Task: estimate the DFT-r2SCAN result for Pb_In in InF3 (R-3c) (1 in 8).
Answer: substitution energy 2.9 eV

Q: What does DFT-PBEsol give for In substituting for Sn (site 1 of 2) in a sheet of TaSn3Se8 (1 in 6)?
A: The E_vac − E_F is 5.5 eV.

Task: estimate the DFT-PBE result for CoNiSi4(100) surface (C2/m) (18.7 Å film).
Answer: average nearest-neighbor distance 2.303 Å, film thickness measured between the outermost atomic centers 16.91 Å and shortest interatomic distance 2.267 Å

Q: What does DFT-PBEsol give for the (100) surface of NbRuAl2 (I-4m2) (5.9 Å film)?
A: The E_vac − E_F is 4.5 eV.

Task: estimate the DFT-HSE06 result for Ni2SiO4 spinel.
Answer: calculated largest eigenvalue gap in the neighborhood of the Fermi level 4.649 eV, calculated energy separation between the highest filled and lowest empty states 4.649 eV and maximum local spin moment 1.708 Bohr magnetons
In the lab, Ni2SiO4 (Pnma) shows an ordered moment of 2.08 μB (for Ni, 2 K, neutron powder diffraction).

Q: What does WC give for the (110) surface of B2 RuAl (Pm-3m) (16.8 Å film)?
A: The electronic density of states near the Fermi level (within about 0.2 eV) is 0.867 states/eV per atom.

Q: What does DFT-r2SCAN give for Mo_Nb in AlB2-type NbB2 (P6/mmm) (1 in 8)?
A: The electronic density of states near the Fermi level (within about 0.4 eV) is 0.316 states/eV per atom.

Q: What does PET-OMAD-S (machine-learned potential) give for PdZnAl4 (I422)?
A: The bulk modulus B is 102 GPa.

Task: estimate the DFT (LDA) result for Ga_Cd in Mg2SnCdSe4 (P4/mmm) (1 in 4).
Answer: electronic density of states near the Fermi level (within about 0.4 eV) 0.116 states/eV per atom

Q: What does DFT (LDA) give for ordered Ge0.2Si0.8(100) surface (C2/m) (11.3 Å film, hydrogen-capped) (remark: doubtful: it includes the strain energy of another functional's geometry)?
A: The E_surf with the bulk solid and H2 molecules as reference states is 0.153 J m-2.

Q: What does PBE+D3(BJ) give for a 2D sheet of WS2 (Pmn21) (1 layer)?
A: The energy of cleavage is 0.6 J m-2.

Q: What does PET-MAD-S 1.6 (machine-learned potential) give for the (11-20) surface of TiWCN (P3m1) (7.2 Å film)?
A: The γ_surf is 3.4 J m-2.

Task: estimate the DFT-PBE result for Co9S8 (I4/mmm).
Answer: unit-cell edge length a 6.921 Å and lattice constant c 9.788 Å

Task: estimate the MS2 result for neutral V_Se (site 3 of 4) in Cd4ZnSe4Te (Cm) (30-atom cell).
Answer: calculated largest eigenvalue gap in the neighborhood of the Fermi level 0.458 eV and calculated energy separation between the highest filled and lowest empty states 0.458 eV

Q: What does DFT-PBE give for Ba2Pb2ZrNb3O12 (I4mm) (remark: doubtful: it includes the strain energy of another functional's geometry)?
A: The formation enthalpy is -2.5 eV per atom.

Q: What does HSE06@PBE give for neutral V_O (5-fold site) in LaYAl2O6 (R32) (40-atom cell)?
A: The calculated largest eigenvalue gap in the neighborhood of the Fermi level is 3.133 eV and the calculated energy separation between the highest filled and lowest empty states is 2.824 eV.

Task: estimate the B3LYP result for Se substituting for S in Al2S3 (R-3c) (1 in 18).
Answer: calculated largest eigenvalue gap in the neighborhood of the Fermi level 3.707 eV and calculated energy separation between the highest filled and lowest empty states 3.707 eV
As measured, undoped Al2S3 (wurtzite) has a band gap of 4.1 eV (298 K).

Task: estimate the DFT-PBE result for Ti2TaNbCo12 (I4/mmm).
Answer: formation enthalpy -0.2 eV per atom

Q: What does DFT-PBE give for neutral Li_i in Si2CGe (P3m1) (32-atom cell)?
A: The maximum atomic displacement in the host lattice is 0.192 Å.

Q: What does TPSS give for neutral Zr_V in ZrTiVN3 (P3m1) (24-atom cell)?
A: The electronic density of states near the Fermi level (within about 0.4 eV) is 0.461 states/eV per atom, the spin polarization near E_F is 11.58 %, the total magnetic moment per cell is 1.676 Bohr magnetons and the maximum local spin moment is 0.615 Bohr magnetons.

Task: estimate the DFT-r2SCAN result for C1b NiMnSb(110) surface (6.2 Å film).
Answer: calculated band gap E_g 0.0 eV
Experimentally, bulk NiMnSb (C1_b half-Heusler, F-43m) has a band gap of 0 eV (metallic, no gap).

Q: What does MACE-MPA-0+D3(BJ) (machine-learned potential) give for a 2D sheet of SrH4O3 (Pmc21) (1 layer)?
A: The formation enthalpy is -1.7 eV per atom.

Q: What does DFT (LDA) give for Mn3ZnS4 (Pm-3m)?
A: The MnS–ZnS mixing energy (Fm-3m endmembers as reference) is 20.20 meV per atom, the Voigt-Reuss-Hill Poisson ratio ν_VRH is 0.271, the longitudinal wave speed c_L in a polycrystal is 5.589 km/s, the transverse sound velocity v_t of the polycrystalline aggregate is 3.131 km/s and the Θ_D (elastic) is 426.1 K.

Task: estimate the PET-OMAD-S (machine-learned potential) result for SrLi3 (Fm-3m).
Answer: Θ_D (elastic) 94.74 K